trigonal Cd2AsCl (P3m1), uniaxial strain ε = +1% along [0001]; MACE-MPA-0 (machine-learned potential) (remark: doubtful: it relaxed to a cell whose proportions differ from the given one's by over 8%); cell volume per atom 32.1 Å^3/atom
monoclinic zinc pyroarsenate (C2/m), -2% equibiaxial strain in (010); PET-OMat-S (machine-learned potential); cell volume per atom 12.3 Å^3/atom [experiment: unstrained Zn2As2O7 (C2/c): volume = 12.13 Å³/atom (240 K, diffraction)]
orthorhombic NiCoSi2 (Pmn2_1); PET-OMAD-S (machine-learned potential); cell volume per atom 11.6 Å^3/atom
orthorhombic Ti2ZrPb3O9 (Pmm2), +1.5% equibiaxial strain in (100); PET-OMat-S+D3(BJ) (machine-learned potential); cell volume per atom 13.8 Å^3/atom
orthorhombic TaVGe4 (Pmc2_1); PET-OMat-S (machine-learned potential); cell volume per atom 16.4 Å^3/atom
rhombohedral GeSnC2 (R3m), uniaxial strain ε = +1.6% along [0001]; PBE; cell volume per atom 15.0 Å^3/atom
monoclinic AlGaIn2S5O (Cm), uniaxial strain ε = -3.6% along [010]; PBEsol; cell volume per atom 18.5 Å^3/atom
tetragonal Ti4O5 (I4/m); GFN1-xTB (tight binding); cell volume per atom 10.0 Å^3/atom
tetragonal hafnium dioxide (P4_2/nmc); AM05; cell volume per atom 10.9 Å^3/atom [experiment: HfO2 (P21/c): volume = 11.53 Å³/atom (diffraction)]
Co3Ni3Sn4S4 (Cm), -1.6% biaxial strain in the (001) plane; PET-OMat-S (machine-learned potential); cell volume per atom 15.9 Å^3/atom
B2 TaRu (Pm-3m); r²SCAN+SOC; cell volume per atom 15.7 Å^3/atom [experiment: volume = 16.19 Å³/atom (diffraction)]
CoPt (Pm-3m); LAK; cell volume per atom 14.5 Å^3/atom [experiment: CoPt (P4/mmm): volume = 13.34 Å³/atom (diffraction)]